1. W3CrO12 (space group Cm), at 5 GPa: PBEsol volume 13.2 Å³/atom
2. Mg2LiGe (space group F-43m): PBE energy of formation -0.13 eV/atom
3. InB7N8 (space group Amm2), at 1 GPa: rev-vdW-DF2 lattice constant a 2.592 Å, lattice constant b 12.83 Å, lattice constant c 9.358 Å, density 3.229 g/cm³, mean distance to the nearest neighbour 1.480 Å, shortest distance from N to its first shell of neighbours 1.348 Å
4. Cu2AuSn (space group Fm-3m): SevenNet-l3i5 (machine-learned potential) (remark: without LO-TO splitting) top optical phonon 135 cm-1
5. BiRuO3 (space group R3c): PBE density 9.626 g/cm³, mean distance to the nearest neighbour 2.129 Å, lattice constant a 5.795 Å, lattice constant c 12.74 Å, mean distance from the Ru site to its 6 nearest neighbours 2.072 Å
6. CoAs (space group Pnma): PBEsol lattice constant a 5.245 Å, lattice constant b 3.426 Å, lattice constant c 5.728 Å, density 8.637 g/cm³, mean distance to the nearest neighbour 2.280 Å, shortest distance from Co to another atom 2.280 Å; vs experiment: a = 5.286, b = 3.488, c = 5.867 Å (diffraction, on the paper's own axes), density = 8.28 g/cm³ (modderite, calculated from X-ray cell)
7. cubic Ba2BiTaO6 (space group Fm-3m): MACE-MPA-0 (machine-learned potential) volume 16.5 Å³/atom
8. PtCuAl2 (space group P2/m), -1.5% biaxial strain in the (001) plane: EAM (force field) (remark: doubtful: it relaxed to a cell whose proportions differ from the given one's by over 8%) energy relative to the unstrained cell 5.245 meV/atom, mean in-plane stress, positive in tension -3.964 GPa